| Compound | Space group | Case | experiment | Functional | Remark | Result |
|---|---|---|---|---|---|---|
| CdZn7S8 | Pm | Se substituting for S (site 6 of 8), 1 in 16 | - | BLYP | - | theoretical widest gap near the Fermi level 1.794 eV; theoretical gap between filled and empty levels 1.794 eV |
| HfMoCN | No. 157 | - | - | r2SCAN | - | formation energy -0.62 eV/atom |
| Ba$_2$Mn$_2$As$_2$O | No. 12 | Cl substitutional on O ($\mathrm{Cl_{O}}$), site fraction 1/4 | - | r2SCAN | - | lattice constant a 12.23 Å; lattice constant b 4.236 Å; lattice constant c 7.585 Å; mean distance from the doped site to its 2 nearest neighbours 2.488 Å; change in volume per atom 3.118 % |
| TaReSi | P-62m | (10-10) surface, 5.9 Å film | bulk TaReSi (Ima2): band gap 0 eV (a metal, no gap) | PBEsol | - | theoretical band gap 0.00 eV |
| (11-20) Na$_2$ThP$_2$ surface | No. 164 | film thickness 10.9 Å | - | HSE06 | - | electron affinity 2.46 eV |
| TaNbWSi6 | Fmm2 | - | - | PBEsol | - | elastic Debye temperature 608.4 K |
| La2ScAg | P4mm | (110) surface, 20.1 Å film | - | MS-B86bl | doubtful: it includes the strain energy of another functional's geometry | surface energy 0.76 J/m2 |
| MgCd2Se3 | P-3m1 | (10-10) surface, 6.8 Å film | - | HSE06 | - | theoretical band gap 1.59 eV |
| Ce2O2S | P-3m1 | (11-20) surface, 3.9 Å film | - | MS0 | - | magnetic moment 0.40 μB/atom |
| AgAlTe2 | I-42d | W substituting for Al, 1 in 8 | - | evGW@r²SCAN | - | theoretical gap between filled and empty levels 0.591 eV |
| Ga$_4$Al$_2$N$_3$P$_3$ | No. 146 | - | - | HSE06 | - | theoretical gap between filled and empty levels 0.000 eV |
| Sr5CaSSe3Te2 | Cm | - | - | HSE06 | - | density 4.360 g/cm³; mean distance to the nearest neighbour 3.081 Å; lattice constant a 19.49 Å; lattice constant b 4.477 Å; lattice constant c 8.992 Å; β of the conventional cell 103.3 ° |
| Gd$_2$O$_3$ | - | (11-20)-oriented film, around 7 angstroms thick, outermost gadolinium swapped out for gallium | - | PBEsol | - | ionization potential 6.43 eV |
| (10-11) mu-Ta$_6$Fe$_7$ surface | - | film thickness 12.3 Å | - | PBEsol | - | surface energy 3.44 J/m2 |
| TaSn$_4$S$_6$Se$_4$ | No. 156 | - | - | r²SCAN-L | - | density of states within about 0.4 eV of the Fermi level 0.182 states/eV per atom |
| (11-20) Pb$_3$SnS$_3$Se surface | No. 160 | film thickness 10.4 Å | - | HSE06 | doubtful: the cell's symmetry or starting geometry may have kept it from a lower structure | electron affinity 3.57 eV |
| TaNi$_2$AlGe$_2$ | No. 107 | - | - | optB88-vdW | doubtful: it includes the strain energy of another functional's geometry | energy of mixing from TaNi2Al3 and TaNi2Ge3 in the P4/mmm structure 0.562 meV/atom |
| Ga$_5$AlN$_5$As | No. 156 | - | - | r²SCAN+D3(BJ)-ATM | - | theoretical gap between filled and empty levels 0.000 eV |
| (11-20) Hf$_2$S$_3$ surface | No. 148 | film thickness 9.1 Å | - | HISS | doubtful: it includes the strain energy of another functional's geometry | surface energy 0.85 J/m2 |
| VSn2Se6 | C2/m | sheet, 1 layer | - | LDA | - | magnetic moment 0.11 μB/atom |
| Pt$_3$Pd$_4$Au | No. 12 | neutral Au-on-Pd antisite ($\mathrm{Au_{Pd}}$) (next to 3 Au, 4 Pd and 5 Pt), 32-site supercell | - | r2SCAN | - | density of states within about 0.4 eV of the Fermi level 1.388 states/eV per atom |
| RuIr6Ni | P4/mmm | neutral Ru-on-Ni antisite, 32-atom cell | - | optPBE-vdW | - | density of states within about 0.4 eV of the Fermi level 1.011 states/eV per atom |
| (100) NbPt surface | No. 51 | film thickness 4.6 Å | - | PBEsol | - | work function 4.79 eV |
| Mg2AgAlS4 | I-42m | - | - | LDA | doubtful: it includes the strain energy of another functional's geometry | formation energy -1.17 eV/atom |
| CoNi$_2$Ga$_3$ | No. 123 | - | - | PBEsol | - | volume 11.7 Å³/atom |
| BaAu2GeTe4 | I222 | Si substituting for Ge, 1 in 4 | - | r2SCAN | - | substitution energy -0.12 eV |
| YGe$_2$NbO$_8$ | No. 119 | Fe substitutional on Ge ($\mathrm{Fe_{Ge}}$) (site 1 of 2), site fraction 1/6 | - | PBEsol | - | largest spin moment on one atom 2.936 μB |
| La$_2$NiZn$_3$ | No. 25 | - | - | AM05 | - | density of states within about 0.4 eV of the Fermi level 0.881 states/eV per atom |
| AgCr$_4$AlS$_8$ | No. 216 | neutral Ag self-interstitial ($\mathrm{Ag_{i}}$), 28-site supercell | - | LDA | not the ground state; doubtful: the moment doesn't fit the electron count, so bands are partly filled on this k-mesh | net spin moment of the cell 23.93 μB; largest spin moment on one atom 2.750 μB |
| AuCu3-type UIn$_3$ | - | Ga substitutional on In ($\mathrm{Ga_{In}}$), site fraction 1/24 | - | PBEsol | - | lattice constant a 4.546 Å; mean distance from the doped site to its 12 nearest neighbours 3.182 Å; change in volume per atom -0.816 % |
| KLi6BiO6 | R-3m | neutral O vacancy, 28-atom cell | - | r2SCAN | - | mean outward shift of the defect site's first shell of neighbours 0.177 Å; largest shift of a host atom 0.321 Å |
| MgCu$_4$In | No. 216 | Ag substitutional on Cu ($\mathrm{Ag_{Cu}}$), site fraction 1/16 | - | MACE-MPA-0 (machine-learned potential) | - | substitution energy 0.34 eV |